HSE06 gives Na<sub>3</sub>NiCo<sub>3</sub>O<sub>8</sub> (R-3m) a computed band gap of 2.62 eV.
r²SCAN gives BaLaON (Pca2<sub>1</sub>) a computed band gap of 1.40 eV.
r²SCAN gives Mg2Rh4Pt2B (I4/mmm) a computed band gap of 0.00 eV.
r²SCAN gives Sr2ZrSnO6 (P21/c) a computed band gap of 4.86 eV.
r²SCAN predicts that RbK2BN2 (I4/mmm) has a computed band gap of 1.91 eV.
HSE06 gives CuAlZrS<sub>4</sub> (Imma) a computed band gap of 0.87 eV.
HSE06 predicts that Ge(BF<sub>4</sub>)<sub>2</sub> (C2) has a computed band gap of 7.29 eV.
HSE06 predicts that Pb<sub>2</sub>TmPaS<sub>6</sub> (R3) (remark: 4f levels left out) has a computed band gap of 2.61 eV.
HSE06 predicts that FeSeS (Pmn2<sub>1</sub>) has a computed band gap of 1.77 eV.
HSE06 predicts that Rb3MoO3F3 (R3) has a computed band gap of 5.57 eV.
HSE06 predicts that KSn3Br7 (C2/m) has a computed band gap of 2.49 eV.
HSE06 predicts that NaUICl4 (C2/m) has a computed band gap of 3.00 eV.
r²SCAN predicts that Lu5Ge3 (P63/mcm) has a computed band gap of 0.00 eV.
HSE06 predicts that Ba<sub>3</sub>SiO<sub>3</sub>(PO<sub>4</sub>)(OH) (C2) has a computed band gap of 6.85 eV.
HSE06 predicts that Rb<sub>2</sub>MnBr<sub>2</sub>Cl<sub>2</sub> (Immm) has a computed band gap of 4.64 eV.
r²SCAN predicts that ScRu2Sb (Fm-3m) has a computed band gap of 0.00 eV.
r²SCAN predicts that Ba<sub>4</sub>MnN<sub>4</sub> (P-1) has a computed band gap of 0.13 eV.
r²SCAN gives GdBe2B4O8(BO3) (Pna21) a computed band gap of 4.66 eV.
HSE06 gives GdAgP<sub>4</sub>O<sub>12</sub> (P2<sub>1</sub>/c) a computed band gap of 5.68 eV.
HSE06 gives C<sub>8</sub>H<sub>7</sub>NdO<sub>9</sub> (P-1) (remark: 4f levels left out) a computed band gap of 6.06 eV.
HSE06 predicts that KCuHfS<sub>3</sub> (Cmcm) has a computed band gap of 1.64 eV. In the lab, it shows a band gap of 1.7 eV (powder, diffuse reflectance).
HSE06 gives NiTiWO6 (P-31c) a computed band gap of 3.92 eV.
HSE06 gives Rb<sub>2</sub>LaCeO<sub>4</sub> (P2/m) a computed band gap of 2.46 eV.
HSE06 predicts that Sr<sub>5</sub>Al<sub>2</sub>F<sub>16</sub> (Ccce) has a computed band gap of 9.29 eV.
r²SCAN+rVV10 gives Tl3Ce3HfS8 (R-3m) a computed band gap of 0.53 eV.
r²SCAN+U predicts that ZnNiCoO(PO<sub>4</sub>)<sub>2</sub> (Pnma) has a computed band gap of 0.57 eV.
HSE06 gives K2PdCl4F2 (I4/mmm) a computed band gap of 2.34 eV.
HSE06 gives AgInSe2 (Pna21) a computed band gap of 1.04 eV. Experiment gives AgInSe2 (I-42d) a band gap of 1.24 eV (single crystal, 80 K, optical absorption edge).
HSE06 gives SrCu2SiS4 (I-42m) a computed band gap of 2.54 eV. When SrCu2SiS4 (trigonal) is measured, the band gap is 3.4 eV.
HSE06 gives Na<sub>2</sub>CrZr<sub>2</sub>S<sub>6</sub> (C2/m) a computed band gap of 0.00 eV.
HSE06 predicts that Cs<sub>2</sub>RbCo(CN)<sub>6</sub> (P2<sub>1</sub>/c) has a computed band gap of 6.93 eV.
r²SCAN predicts that Cu<sub>15</sub>Ta<sub>3</sub>Nb<sub>2</sub>S<sub>20</sub> (P-42m) has a computed band gap of 1.88 eV.